Calculated properties

crystal  space group  system  experiment  functional  atomic volume [A^3/atom]
caesium hexafluorohafnate (Cs<sub>2</sub>HfF<sub>6</sub>)  Fm-3m, #225  at 5 gigapascals  Cs2HfF6 (P-3m1) at ambient pressure: volume = 19.65 Å³/atom (diffraction)  GGA-PBEsol  17
hafnium(IV) oxide (HfO<sub>2</sub>)  Pa-3, #205  -  HfO2 (P21/c): volume = 11.53 Å³/atom (diffraction)  rVV10  12
Cd<sub>3</sub>Se<sub>2</sub>Te  P3m1, #156  -  -  PET-OMat-S (machine-learned potential)  32
zinc-blende GaAs  F-43m  -  volume = 22.59 Å³/atom (diffraction)  r²SCAN  23
lithium indate (LiInO<sub>2</sub>)  I4<sub>1</sub>/amd, #141  biaxial ε<sub>∥</sub> = +2.4%, (001) plane  -  PET-OMat-S (machine-learned potential)  12
MgSb2O6  P42/mnm  -  volume = 10.97 Å³/atom (diffraction)  GGA-PBE  12
intermetallic CrCo<sub>2</sub>  I4/mmm, #139  -  -  MEAM (force field)  11
Ti2CSi  R-3m  at 2 GPa  -  PET-OMat-S (machine-learned potential)  13
Cu3PTe4  I-42m  -2% biaxial strain in the (100) plane  -  MACE-MPA-0 (machine-learned potential)  26
hafnium zirconium nitride (HfZr<sub>4</sub>N<sub>5</sub>)  Immm, #71  at 4 gigapascals  -  GGA-PBE  12
hexagonal close-packed metallic silver  -  -  volume = 17.81 Å³/atom (diffraction)  GGA-PBEsol  17
SiTeO<sub>4</sub>  Cmmm, #65  at 15 gigapascals  -  PET-OMAD-S+D3(BJ) (machine-learned potential)  10
O3-type sodium cobalt oxide  -  uniaxial strain ∥ [0001]: -1.5%  -  PET-MAD-S 1.6 (machine-learned potential)  9
EuGeN2  P3m1  +2.4% uniaxial strain along [1-100]  -  GGA-PBEsol  15
TaNb<sub>3</sub>Si<sub>3</sub>Ge  Pm, #6  -  -  GGA-PBEsol  16
SiO2  P6222  -3% biaxial strain in the (0001) plane  unstrained SiO2 (P6222): volume = 13.23 Å³/atom (diffraction)  GGA-PBEsol  13
Co<sub>2</sub>Ni<sub>2</sub>SiGe  P-6m2, #187  at 2 gigapascals  -  PET-OMat-S (machine-learned potential)  11
InAl<sub>2</sub>GaPAs<sub>3</sub>  Pm, #6  biaxial ε<sub>∥</sub> = +1.5%, (001) plane  -  PET-OMAD-S+D3(BJ) (machine-learned potential)  23
intermetallic TbCoGa<sub>5</sub>  P4/mmm, #123  biaxial ε<sub>∥</sub> = +1.2%, (100) plane  -  PET-OMat-S (machine-learned potential)  18
Ge<sub>3</sub>SeTe<sub>2</sub>  C2/m, #12  at 3 gigapascals  -  PET-OMat-S (machine-learned potential)  24
WZrS<sub>3</sub>Se  P3m1, #156  at 6 gigapascals  -  rev-vdW-DF2  19
LaGe<sub>2</sub>TaO<sub>8</sub>  I-4m2, #119  -  -  GGA-PBEsol  13
GeSc<sub>2</sub>S<sub>2</sub>Te<sub>2</sub>  Imm2, #44  -  -  GGA-PBE  28
palladium nickel silicide (PdNi<sub>7</sub>Si<sub>8</sub>)  Cm, #8  biaxial ε<sub>∥</sub> = -3%, (001) plane  -  GGA-PBEsol  12
lead magnesium selenide (PbMgSe<sub>2</sub>)  P3m1, #156  at 2 gigapascals  -  r²SCAN  30
Mo3ReS8  Pmm2  +1% uniaxial strain along [001]  -  PBE+D3(BJ)  17
intermetallic TaRuCo<sub>2</sub>  P4/mmm, #123  -  -  GGA-PBEsol  13
tantalum tungsten molybdenum selenide (TaW<sub>2</sub>MoSe<sub>8</sub>)  Pmm2, #25  biaxial ε<sub>∥</sub> = -1%, (010) plane  -  GFN1-xTB (tight binding)  18
SiGe  Pmma  -  -  Tersoff (force field)  21
rock salt copper monoxide  -  -  CuO (C2/c): volume = 10.11 Å³/atom (diffraction)  MACE-MPA-0 (machine-learned potential)  9
rock salt yttrium monoselenide  Fm-3m, #225  at 1.5 gigapascals  YSe (Fm-3m) at ambient pressure: volume = 23.76 Å³/atom (diffraction)  GGA-PBE  24
SnSiGeO<sub>6</sub>  P1, #1  biaxial ε<sub>∥</sub> = -4.5%, (001) plane  -  r²SCAN  13